First-principles data

Na3As-type sodium antimonide (at 2 GPa) was studied in r²SCAN, where its cell volume per atom equals 27 Å^3/atom. Measurements on Na3Sb (P63/mmc) at ambient pressure find a volume of 29.48 Å³/atom (diffraction).
Within PBE0, tetragonal zircon bismuth vanadate [I4₁/amd, tetragonal] (-0.8% uniaxial strain parallel to [100]) is found to have a calculated energy band gap of 4.6 eV.
Within r2SCAN+SOC, CuMoV₂ [P4/mmm, tetragonal] is found to have a density of states within about 0.2 eV of the Fermi energy of 0.996 states/eV per atom and a mean magnitude of the group velocity on the Fermi surface of 2.762 10⁵ m/s.
Mo₃Ti [Fm-3m, cubic] was studied in PBEsol+SOC, where its cell volume per atom equals 15 Å^3/atom.
Within GGA-PBEsol, LiCsI₂ [P4/nmm, tetragonal] (-3% uniaxial strain parallel to [001]) is found to have a lowest zone-centre optic mode frequency (negative when imaginary) of 20.66 cm-1, an average ε_∞ of 3.445, a zero-frequency electronic refractive index (directional average) of 1.856 and a birefringence Δn (n_e − n_o) of -0.032.
AlAg [Pmma, orthorhombic] was studied in GGA-PBEsol, where its electron-phonon resistivity at 300 K equals 9 μΩ·cm.
Lu₂NS [R3m, rhombohedral] was studied in PET-OMat-S (machine-learned potential), where its cell volume per atom equals 17 Å^3/atom.
Within GGA-PBEsol, NiAu2Ag [Cm] is found to have a bulk elastic modulus of 166 GPa.
Within HSE, ZnHf₂N [P6₃/mmc, hexagonal] is found to have a density of states within about 0.2 eV of the Fermi energy of 0.265 states/eV per atom.
CrZrN [P4/nmm, tetragonal] was studied in LDA, where its formation energy from the elements equals -1.3 eV per atom.
Within PET-MAD-S 1.6 (machine-learned potential), AuCd₅Pd₂ [Cmmm, orthorhombic] (remark: doubtful: the cell and its end members may not have kept one structure) is found to have a mixing energy relative to PdAu₃ and PdCd₃ in the I4/mmm structure of -61.55 meV per atom.
Ga₂Ni₂YMg [P-3m1, trigonal] was studied in r²SCAN, where its crystal density equals 6.178 g cm⁻³, its avg. NN distance r_NN equals 2.573 Å, its a equals 4.170 Å, its c-axis length equals 6.605 Å and its mean Ni-site bond distance (CN = 7) equals 2.569 Å.